low quartz (silicon(IV) oxide), sheared by +4.5% between the [0001] and [11-20] axes by HSE06 -> computed band gap Eg 7.58 eV; vs experimental value: unstrained SiO2 (quartz, P3121): band gap = 9.0 eV (approximate)
AuNiPdZn3 (space group I4/mmm) by HSE06 -> mean density of states in a window of roughly ±0.4 eV centred on EF 0.237 states/eV per atom
Cu2PbS2Te (space group Imm2) by PBEsol -> atomic volume 22.9 Å3/atom
bismuth oxyselenide (space group I4/mmm) by PBEsol -> atomic volume 18.2 Å3/atom; vs experimental value: volume = 18.49 Å³/atom (diffraction)